* TaTi3Si4 (space group Pmmm): PET-OMat-S (machine-learned potential) atomic volume 15.0 Å³/atom
* Zn4InScO7 (space group #194), under biaxial strain of +3% in the (0001) plane: GGA-PBE atomic volume 13.3 Å³/atom
* zirconium monosilicide (ZrSi) (space group #216), under 12 GPa pressure: DFT-LDA atomic volume 23.0 Å³/atom [expt.: ZrSi (Cmcm) at ambient pressure: volume = 17.49 Å³/atom (diffraction)]
* anatase titanium dioxide, under 9 GPa pressure: GGA-PBEsol atomic volume 10.8 Å³/atom [expt.: TiO2 (I41/amd) at ambient pressure: volume = 11.36 Å³/atom (diffraction)]
* tin dioxide (SnO2) (space group #154): PW91 atomic volume 17.4 Å³/atom [expt.: SnO2 (P42/mnm): volume = 11.91 Å³/atom (diffraction)]
* HgZnSSe (space group #160), under biaxial strain of +1% in the (0001) plane: GGA-PBE atomic volume 25.4 Å³/atom
* Cd5HgZn2Se8 (space group #156), -1% axial strain in the [0001] direction: SevenNet-l3i5+D3(BJ) (machine-learned potential) atomic volume 27.3 Å³/atom
* Ga6P4SbAs (space group #8): PET-OMAD-S+D3(BJ) (machine-learned potential) atomic volume 21.1 Å³/atom
* Ga3PAs2 (space group #8), +2% axial strain in the [010] direction: GFN1-xTB (tight binding) atomic volume 23.7 Å³/atom
* clausthalite (lead selenide): GGA-PBEsol atomic volume 28.3 Å³/atom [expt.: volume = 28.45 Å³/atom (120 K, diffraction)]
* tetrataenite (NiFe), under biaxial strain of +1% in the (110) plane: DFT-LDA atomic volume 10.4 Å³/atom [expt.: unstrained NiFe (P4/mmm): volume = 11.49 Å³/atom (diffraction)]
* Mn3Ir (space group #194): PET-OMAD-S (machine-learned potential) atomic volume 11.2 Å³/atom
* Sc2Ni2Sn (space group #127), +0.75% axial strain in the [001] direction: PET-OMAD-S (machine-learned potential) atomic volume 16.5 Å³/atom [expt.: unstrained Sc2Ni2Sn (P4/mbm): volume = 17.00 Å³/atom (diffraction)]
* GaAlPAs (space group #160): MACE-MPA-0 (machine-learned potential) atomic volume 22.1 Å³/atom
* Ta4BC (space group I422): r²SCAN atomic volume 13.2 Å³/atom
* scandium niobate (ScNbO4) (space group #115): PET-OMAD-S (machine-learned potential) atomic volume 10.4 Å³/atom